Computed values

WC run on Rb [Im-3m], -1.6% biaxial strain in the (001) plane finished: average DOS within approximately ±0.2 eV of the Fermi level = 0.891 states/eV per atom, average Fermi velocity = 7.334 10⁵ m/s
HSEsol run on Al2ScInN4 [P4mm, #99] finished: calculated smallest valence-to-conduction band gap at the same k-point = 1.839 eV
revPBE run on rhombohedral Al4C3 [R-3m] finished: cell volume per atom = 11.8 Å³/atom [expt.: volume 11.42 Å³/atom (diffraction)]
GGA-PBEsol run on K3IO [Pm-3m] finished: hole conductivity effective mass (directional harmonic mean) = 1.199 m_0
GGA-PBE run on Na4Br3F [Pm-3m, #221] finished: K_0 = 22 GPa
optB88-vdW run on Ba2N [R-3m], +3% biaxial strain in the (0001) plane finished: cell volume per atom = 34.8 Å³/atom [expt.: unstrained Ba2N (R-3m): volume 35.03 Å³/atom (293 K, diffraction)]
GGA-PBEsol run on Hf3Ge [Pm-3n, #223] (remark: without LO-TO splitting) finished: ω_max(Γ) = 219 cm-1
PET-MAD-S 1.6 (machine-learned potential) run on L12 ScPt3 [Pm-3m, #221], +3% uniaxial strain along [001] finished: energy relative to the unstrained structure = 7.186 meV/atom, longitudinal stress in uniaxial tension (+) or compression (−) = 4.923 GPa